Calculated properties

[r2SCAN+U] spinel nickel germanate: shear modulus μ = 91 GPa, tensile modulus = 239 GPa
[r2SCAN] F48GeMg7Sn8 (space group R-3): shear modulus μ = 28 GPa, tensile modulus = 57 GPa
[r2SCAN] AlBa2Rh2 (space group Immm): shear modulus μ = 18 GPa, tensile modulus = 48 GPa
[r2SCAN+rVV10] B20Er3Ho3Ta4 (space group P6/mmm): shear modulus μ = 224 GPa, tensile modulus = 507 GPa
[r2SCAN] KBaScMoO6 (space group P63mc): shear modulus μ = 48 GPa, tensile modulus = 125 GPa
[r2SCAN+rVV10] Be3CdS5Zn (space group P21): shear modulus μ = 45 GPa, tensile modulus = 115 GPa
[r2SCAN] BiO3Sb (space group P21/c): shear modulus μ = 25 GPa, tensile modulus = 58 GPa
[r2SCAN] Cu8Ge3 (space group C2/m): shear modulus μ = 40 GPa, tensile modulus = 109 GPa
[r2SCAN] NaLiZn2As2 (space group I-42d): shear modulus μ = 30 GPa, tensile modulus = 76 GPa
[r2SCAN] C3Se6Zr8 (space group P21/m): shear modulus μ = 72 GPa, tensile modulus = 181 GPa
[r2SCAN] Pt2TaW2 (space group P4/mmm): shear modulus μ = 92 GPa, tensile modulus = 249 GPa
[r2SCAN] B4CsO6 (space group P21/c): shear modulus μ = 14 GPa, tensile modulus = 37 GPa
[r2SCAN+U+rVV10] Rb2TiF6 (rubidium hexafluorotitanate) (space group P-3m1): shear modulus μ = 19 GPa, tensile modulus = 47 GPa
[r2SCAN] SiTaW (space group P-62m): shear modulus μ = 136 GPa, tensile modulus = 346 GPa
[r2SCAN] scheelite-type lutetium orthophosphate: shear modulus μ = 85 GPa, tensile modulus = 220 GPa [lab value: LuPO4 (I41/amd): shear modulus 73.3 GPa (Hill average of elastic constants measured by Brillouin scattering), Young's modulus 192.1 GPa (Hill average of elastic constants measured by Brillouin scattering)]
[r2SCAN] Au5CuPt3 (space group P31m): shear modulus μ = 42 GPa, tensile modulus = 118 GPa
[r2SCAN+U] MoP2O6 (space group C2/c): shear modulus μ = 19 GPa, tensile modulus = 50 GPa
[r2SCAN+rVV10] O4PbTi (space group P2/c): shear modulus μ = 71 GPa, tensile modulus = 188 GPa
[PBEsol] Ca2MgMoO6 (space group P21/c): shear modulus μ = 81 GPa, tensile modulus = 205 GPa
[r2SCAN] ZrSb2O7 (space group C2/c): shear modulus μ = 91 GPa, tensile modulus = 229 GPa
[r2SCAN] thortveitite-type Mg2As2O7 (space group C2/m): shear modulus μ = 56 GPa, tensile modulus = 146 GPa
[r2SCAN+rVV10] Hf2PS2 (space group R-3m): shear modulus μ = 34 GPa, tensile modulus = 84 GPa
[r2SCAN] Al3N4Ti (space group Pmn21): shear modulus μ = 70 GPa, tensile modulus = 188 GPa
[r2SCAN+rVV10] β-tellurium dioxide: shear modulus μ = 19 GPa, tensile modulus = 50 GPa [lab value: TeO2 (amorphous): Young's modulus 50.7 GPa (298 K, ultrasonic); TeO2 (tetragonal, P41212): shear modulus 20.42 GPa (293 K, Hill average from single-crystal constants, ultrasonic pulse)]
[r2SCAN+D4] CuTe2 (space group Pa-3): shear modulus μ = 25 GPa, tensile modulus = 66 GPa
[r2SCAN] Al5Zr16N12 (space group Pmma): shear modulus μ = 118 GPa, tensile modulus = 295 GPa
[r2SCAN+rVV10] As4Ge13Te2 (space group Fd-3m): shear modulus μ = 36 GPa, tensile modulus = 91 GPa
[r2SCAN] Li6Zn3Ga2WS12 (space group P222): shear modulus μ = 17 GPa, tensile modulus = 45 GPa
[r2SCAN] BaS2 (space group C2/c): shear modulus μ = 14 GPa, tensile modulus = 38 GPa
[r2SCAN] NTi2Zn2 (space group P-3m1): shear modulus μ = 91 GPa, tensile modulus = 224 GPa
[r2SCAN+rVV10] ZrCl3 (space group C2/m): shear modulus μ = 11 GPa, tensile modulus = 28 GPa
[r2SCAN] Ta2Mo16H3Te24 (space group P-1): shear modulus μ = 17 GPa, tensile modulus = 45 GPa